Computed values

We ran DFT (LDA) on monoclinic Ca4GdO10B3 [Cm] and found that its energy of formation is -3.3 eV/atom.
When hcp Hf [P63/mmc] is calculated with r²SCANh, the isotropic shear modulus is 70.2 GPa, the isotropic Young's modulus is 174 GPa, the isotropic Poisson's ratio is 0.241, the elastic constant C11 is 204 GPa, the elastic constant C12 is 68.9 GPa and the elastic constant C13 is 62.9 GPa. Measurements on it find a shear modulus of 55.8 GPa (single crystal, Hill average of measured single-crystal constants), a Young's modulus of 138 GPa (hcp), a Poisson's ratio of 0.26 (hcp), a C11 of 189.1 GPa (hcp, single crystal, 73 K, contains 4.1 mass% Zr), a C12 of 74.7 GPa (hcp, single crystal, 73 K, contains 4.1 mass% Zr) and a C13 of 66.1 GPa (single crystal, 298 K).
We ran DFT-PBEsol on rhombohedral B6P [R-3m] and found that its lattice constant a is 5.969 Å and its lattice constant c is 11.788 Å. Experiment gives it a = 5.984, c = 11.85 Å (rhombohedral).
We ran optB86b-vdW on type-I clathrate Au3Ba4Ge20 and found that its energy of formation is -0.4 eV/atom.
We ran vdW-DF-cx on γ-InSe [R3m] and found that its energy of formation is -0.5 eV/atom. In the lab, it shows a formation enthalpy of -118 kJ/mol (rhombohedral, 298 K).
When β-Ga2O3 (geometry optimized with r2SCAN) is calculated with HISS, the calculated band gap is 5.3 eV. In the lab, it shows a band gap of 4.8 eV (approximate).
We ran revPBE+D3 on lacunar spinel GaV4Se8 [F-43m] and found that its net moment is 0.4 μB/atom. Experimentally, GaV4Se8 (rhombohedral lacunar spinel, R3m) has a saturation moment per atom of 0.06462 μB (single crystal, in a saturating field, SQUID magnetometry).
When defect chalcopyrite Ga2ZnS4 is calculated with PBE0, the lattice constant a is 5.341 Å and the lattice constant c is 10.405 Å. As measured, it has a = 5.274, c = 10.44 Å (defect chalcopyrite, 298 K, structure assignment uncertain).